Computed values

W₂Mo₂S₇Se (Cm) was studied in HSE03, where its theoretical largest Eg near the Fermi energy equals 1.185 eV and its theoretical energy gap between occupied and unoccupied states equals 1.185 eV.
Within PBE+D3(BJ), 6R-TaSe₂ is found to have a formation enthalpy of -0.81 eV/atom.
Within DFT (r2SCAN), the (100) LaNi₂Ge₂ surface (I4/mmm) (film thickness 6.2 Å) (remark: doubtful) is found to have a mean density of states in a window of roughly ±0.2 eV centred on EF of 0.647 states/eV per atom.
A C_S⁰ center in Na₂Mn₂CS (P4mm) (calculated in a cell of 24 atoms) was studied in DFT (PBE), where its mean density of states in a window of roughly ±0.4 eV centred on EF equals 0.527 states/eV per atom, its spin polarisation near the Fermi level equals -24.22 %, its net spin magnetization integrated over the cell equals 11.24 μB and its highest spin moment of any atom equals 1.845 μB.
the (112̄0) CdSiN₂ surface (R3m) (film thickness 7.8 Å) was studied in WC, where its IP equals 5.03 eV.
Within PET-OMat-S (machine-learned potential), a La_Sr center in SrCaTi₂O₆ (I4̄2m) (on 1 of 4 sublattice sites) is found to have an energy of substitution of -1.53 eV.
Within DFT (r2SCAN), a V_Mo⁰ center (6-fold site) in Hf₂Mo₂C₃ (R3m) (calculated in a cell of 28 atoms) is found to have an average outward relaxation of the first-neighbor shell around the defect of 0.059 Å and a maximum host-atom displacement of 0.092 Å.
Measurements on bulk PbSe0.5Te0.5 (alloy, Fm-3m) find a band gap of 0.3 eV (300 K, optical gap). the (112̄0) ordered PbSe₀.₅Te₀.₅ surface (R3̄m) (film thickness 9.0 Å) was studied in hybrid DFT (HSE06), where its theoretical lowest direct bandgap equals 1.585 eV.
Within EAM (force field), Fe₅Co₄Ni (P4/mmm) (remark: without LO-TO splitting) is found to have a highest optical phonon frequency at Γ of 286 cm-1.
ZnCd₃TeSe₂S (Cm) was studied in PBE+D3, where its direction-averaged hole mass mh (harmonic mean) equals 0.191 m0.
Within PBE+D3(BJ), a sheet of AgP2VSe6 (C2) (2 layers) is found to have a highest spin moment of any atom of 1.833 μB.
Experiment gives TiNiSi (Pnma) a volume of 13.19 Å³/atom (diffraction). Within PET-OMat-S (machine-learned potential), TiNiSi (F4̄3m) is found to have a mean atomic volume of 14.5 Å3/atom.
Within revPBE, PtCoCu₄Ni₂ (P4/mmm) (remark: doubtful: it includes the strain energy of another functional's geometry) is found to have an E_mix (ref. PtCoNi₆ and PtCoCu₆, both P4/mmm) of 47.49 meV atom⁻¹.
the (010) orthorhombic FeSe₂ surface (film thickness 8.7 Å) was studied in HSEsol (remark: doubtful), where its IP equals 5.58 eV.
Ba₄HfSnPb₂O₁₂ (I4/mmm) was studied in DFT-LDA (remark: doubtful: it includes the strain energy of another functional's geometry), where its E_mix (ref. Ba₂HfPbO₆ and Ba₂SnPbO₆, both P4/mmm) equals -8.418 meV atom⁻¹.
Within DFT (PBE), the (100) ordered Zr₀.₅Ti₀.₅O₂ surface (C2/m) (film thickness 10.3 Å) is found to have an electron affinity of 4.02 eV.